{"compound": "Nb2O5", "space_group": "Cmmm", "system": "-2.4% uniaxial strain along [100]", "method": "SevenNet-l3i5 (machine-learned potential)", "mean atomic volume [Å³/atom]": 14.3, "measured": "unstrained Nb2O5 (C2/c): volume 11.91 Å³/atom (diffraction)"}
{"compound": "B2 AgMg", "method": "PW91", "mean atomic volume [Å³/atom]": 18.5, "measured": "volume 17.64 Å³/atom (diffraction)"}
{"compound": "ordered Ga0.5Al0.5N", "space_group": "P3m1", "system": "+1% biaxial strain in the (10-10) plane", "method": "LAK", "calculated energy gap [eV]": 3.29}
{"compound": "VTaS5", "space_group": "I4mm", "system": "at 2 GPa", "method": "DFT-PBE", "change in cell volume [%]": -3.744}
{"compound": "cubic PbCsBr3", "system": "+5.4% shear strain between [110] and [001]", "method": "PBE+D3", "strain energy [meV per atom]": 2.566, "shear stress [GPa]": 0.365}
{"compound": "VOBr", "system": "2D slab, -0.75% biaxial strain in its plane", "method": "DFT-r2SCAN", "ionization potential (IP) [eV]": 5.51}
{"compound": "α-BiI", "system": "+3.6% shear strain between [010] and [100]", "method": "r2SCAN+D3(BJ)", "strain energy [meV per atom]": 2.236, "shear stress [GPa]": 0.485}
{"compound": "CuBiS3", "space_group": "R3c", "system": "at 6 GPa", "method": "PET-OMAD-S (machine-learned potential)", "ΔH relative to R-3c [meV per atom]": -209.9}
{"compound": "TiSiTe2", "space_group": "Pmm2", "method": "rev-vdW-DF2", "lattice constant a [Å]": 3.722, "lattice parameter b [Å]": 3.771, "lattice parameter c [Å]": 7.113, "crystallographic density Dx [g/cm³]": 5.508, "⟨dNN⟩ [Å]": 2.713, "minimum first-shell distance around Te [Å]": 2.710}
{"compound": "GaSc3O6", "space_group": "R3", "system": "at 4 GPa", "method": "DFT (LDA)", "mean atomic volume [Å³/atom]": 10.6}
{"compound": "PbGe2SnTe5", "space_group": "P3m1", "system": "+2% biaxial strain in the (0001) plane", "method": "revPBE", "remark": "doubtful", "N(E) within ~0.2 eV of EF [states/eV per atom]": 0.453}
{"compound": "B2S2Te", "space_group": "I41md", "system": "at 1.5 GPa", "method": "DFT-PBEsol", "hole conductivity effective mass (directional harmonic mean) [mₑ]": 0.425}